Computed values

A (101)-cut slab of CaCl2 (with a thickness of about 14 Å) was studied in GW (G0W0 from r²SCAN) (remark: doubtful), where its computed E_gap equals 8.67 eV.

Within vdW-DF-cx, a neutral vacancy on the Te sublattice (site 5 of 6) in TaTe3 in P21/m, no. 11 (32-atom host supercell, Ta-rich regime) (remark: doubtful: it includes the strain energy of another functional's geometry) is found to have a defect formation enthalpy ΔHf of 2.40 eV.

FeIr2Co4 in Amm2, no. 38 was studied in r2SCAN meta-GGA, where its magnetic moment per atom equals 1.63 μB/atom.

LaOsGe3 (100) in I4mm, no. 107 (film 8.8 angstroms in thickness) was studied in r²SCAN+D3(BJ), where its surface formation energy equals 1.45 J m⁻².

When ScN (Fm-3m) is measured, the bulk modulus is 221 GPa (powder, synchrotron XRD in a diamond anvil cell to 53.9 GPa). rock-salt ScN in Fm-3m was studied in PET-OMat-S (machine-learned potential), where its incompressibility equals 196 GPa.

Ge4Si3C in Cm, no. 8 was studied in HSE06 hybrid DFT, where its computed E_gap equals 0.00 eV.

TiFe2Rh (110) in F-43m, no. 216 (film 8.3 angstroms in thickness) was studied in SCAN+rVV10 (remark: doubtful: it includes the strain energy of another functional's geometry), where its surface formation energy equals 2.62 J m⁻².

Zr2NiGe2 in C2/m, no. 12 was studied in r2SCAN meta-GGA, where its a-axis length equals 9.901 Å, its b equals 3.958 Å, its cell parameter along the c axis equals 9.695 Å, its ρ equals 7.616 g/cm3, its mean distance to the closest neighbouring atom equals 2.509 Å and its lattice angle β of the conventional cell equals 117.5 degrees.

MnAu2Ga in Fm-3m, no. 225 was studied in r2SCAN meta-GGA (remark: without LO-TO splitting), where its highest-frequency Γ mode without LO–TO splitting equals 164 cm^-1.

YPdGe2 (110) in P21/m, no. 11 (film 8.6 angstroms in thickness) was studied in optPBE-vdW, where its D(E) averaged from about 0.2 eV below to about 0.2 eV above EF equals 0.486 states/eV per atom.

The (110) surface of AgHS in Ama2 (6.5 Å film) was studied in HSE12s, where its ionisation energy equals 6.27 eV.

A 2D sheet of InGa3TeSe3 in Cm, no. 8 (2-layer stack) was studied in r²SCAN+D3(BJ), where its cleavage energy equals 0.25 J m⁻².

Ti3Mo2Pt in Cmmm, no. 65 was studied in HSE06 hybrid DFT (remark: doubtful: it includes the strain energy of another functional's geometry), where its formation enthalpy equals -0.48 eV/atom.

Within r²SCAN+SOC, MgAu5Cu4 (110) in P4/mmm, no. 123 (film 9.0 angstroms in thickness) (remark: doubtful: it includes the strain energy of another functional's geometry) is found to have a surface formation energy of 1.05 J m⁻².

Within HSE06 hybrid DFT, BaSrCrO4 (010) in P21/m, no. 11 (film 5.8 angstroms in thickness) is found to have a magnetic moment per atom of 0.29 μB/atom.

Within r2SCAN meta-GGA, CuAlSeTe in Cc, no. 9 is found to have an electron effective mass m* of 0.14 m_e.

Within HSE06 hybrid DFT, Ca6VS4O4 in I4/mmm, no. 139 is found to have a magnetic moment per atom of 0.07 μB/atom.

Within r2SCAN meta-GGA, a neutral P vacancy (next to 2 Ga and 2 In) in In4GaP3Sb2 in I-4m2 (30-atom cell, from the pure elements) is found to have a defect formation enthalpy ΔHf of 2.87 eV.

As measured, CuInS2 (I-42d) has a band gap of 1.5 eV (optical absorption and thermoreflectance). Within r²SCANh, roquesite (CuInS2) is found to have a computed largest spacing between adjacent energy levels near the Fermi level of 1.095 eV and a computed ε(lowest unoccupied) − ε(highest occupied) of 1.095 eV.

Within DFT (PBEsol), Zr4NO (110) in I41md, no. 109 (film 10.7 angstroms in thickness) is found to have a mean distance to the closest neighbouring atom of 2.212 Å, an extent of the slab's atomic coordinates along the surface normal of 9.704 Å and a shortest interatomic contact of 2.119 Å.

The (001) surface of α-cristobalite GeO2 in P41212 (10.8 Å film) was studied in HSE06 hybrid DFT, where its ionisation energy equals 9.18 eV.

Within rev-vdW-DF2, a neutral native Au interstitial in CaPt4Au8 in C2/m, no. 12 (26-atom host supercell, chemical potentials taken from the elemental phases) (remark: doubtful: it includes the strain energy of another functional's geometry) is found to have a defect formation enthalpy ΔHf of 1.45 eV.

Within DFT (PBEsol), Sb substituting for Si in BaCaCu2Si2 in P-3m1, no. 164 (site fraction 1/8) (remark: doubtful) is found to have a substitutional energy of -0.85 eV.

Sc2HfIr2 in P-3m1, no. 164 was studied in rev-vdW-DF2, where its D(E) averaged from about 0.4 eV below to about 0.4 eV above EF equals 0.611 states/eV per atom.